Calculated properties

Li3MoF6 (No. 225), at 15 GPa by HSE06@PBE → magnetization M 0.30 μB per atom
boron nitride (No. 187), at 2 GPa by HSE06@PBE → calculated band-gap energy 5.61 eV [observed: BN (P-6m2) at ambient pressure: optical gap 6.04 eV (deep-UV cryogenic micro-photoluminescence of the exciton)]
cubic strontium titanate (No. 221), uniaxial strain ∥ [110]: +2%, transverse dimensions constant by PET-OMat-S+D3(BJ) (machine-learned potential) → E(ε) − E(0) 4.727 meV/atom, applied uniaxial stress (σ > 0 for tension) 6.159 GPa
ordered Hg0.25Zn0.75S (No. 115), (001) in-plane biaxial strain of -1.2% by Stillinger-Weber (force field) → lowest optical-branch frequency at the BZ center (negative for an imaginary mode) 54.92 1/cm
tungsten phosphide (No. 187), (0001) in-plane biaxial strain of -3% by GGA-PBEsol → atomic volume 13.7 Å³ per atom [observed: unstrained WP (Pnma): volume 14.39 Å³/atom (diffraction)]
CuGaSTe (No. 24) by PBE+D3(BJ) → calculated smallest valence-to-conduction band gap at the same k-point 0.243 eV
niobium pentoxide (No. 59) by HSE06@PBE → calculated band-gap energy 4.08 eV [observed: Nb2O5 (phase not stated): band gap 3.4 eV (n-type)]
Ag2H (No. 164) by PBE+D3 → ΔHf 0.19 eV per atom
ordered Cd0.25Zn0.75Se0.75Te0.25 (No. 8), ε_[010] = -3.6%, uniaxial by PW91 → calculated smallest valence-to-conduction band gap at the same k-point 0.146 eV
ordered W0.75Mo0.25S2 (No. 25), (010) in-plane biaxial strain of +0.8% by GFN1-xTB (tight binding) → CBM effective mass 0.76 m0
HfZrCN (No. 160), +3% equibiaxial strain in (0001), other strain components zero by SevenNet-l3i5 (machine-learned potential) → E(ε) − E(0) 36.73 meV/atom, average in-plane stress (tensile positive) 14.82 GPa
InAlS3 (No. 148) by WC → atomic volume 19.8 Å³ per atom
CoNi4Si10 (No. 166) by LDA → ΔHf -0.43 eV per atom
trigonal GST, ε_[11-20] = -2%, uniaxial by rev-vdW-DF2 → strain averaged over the two transverse directions 0.600 %
iron diantimonide (No. 140), ε_[001] = +0.5%, uniaxial by GGA-PBEsol → magnetization M 0.00 μB per atom
MoGeSi (No. 123), (001) in-plane biaxial strain of +0.75% by GGA-PBEsol → length of lattice vector a 3.267 Å, cell length c 7.975 Å, density 7.676 g/cm3, mean distance to the closest neighbouring atom 2.620 Å, minimum distance from Si to its nearest neighbors 2.549 Å, distance from Si to its farthest first-shell neighbor 2.713 Å
Ti (Im-3m) by r²SCAN → D(E) averaged from about 0.2 eV below to about 0.2 eV above EF 2.224 states/eV per atom, mean carrier speed at the Fermi energy 3.007 10⁵ m/s
Ta5C6 (No. 193) by PET-OMat-S (machine-learned potential) → lowest optical-branch frequency at the BZ center (negative for an imaginary mode) 89.67 1/cm
ordered Zr0.5Ti0.5NbN2 (No. 160) by GGA-PBEsol → atomic volume 10.5 Å³ per atom
4H-Ge (P63/mmc) by GGA-PBEsol → atomic volume 22.8 Å³ per atom [observed: Ge (Fd-3m): volume 22.63 Å³/atom (diffraction)]
WSe2, sheet by GGA-PBE → E_vac − E_CBM 3.55 eV
RuAsP (No. 31), ε_[001] = -0.75%, uniaxial by PET-MAD-S 1.6+D3(BJ) (machine-learned potential) → lowest optical-branch frequency at the BZ center (negative for an imaginary mode) 127.8 1/cm
ordered Sr2.5Ca0.5Sn0.5Ge0.5O (No. 38) by GGA-PBEsol → length of lattice vector a 5.050 Å, unit-cell edge length b 9.837 Å, cell length c 10.10 Å, density 4.645 g/cm3, mean distance to the closest neighbouring atom 2.657 Å
Zr3Si3N8 (No. 146) by PET-OMat-S+D3(BJ) (machine-learned potential) → atomic volume 11.7 Å³ per atom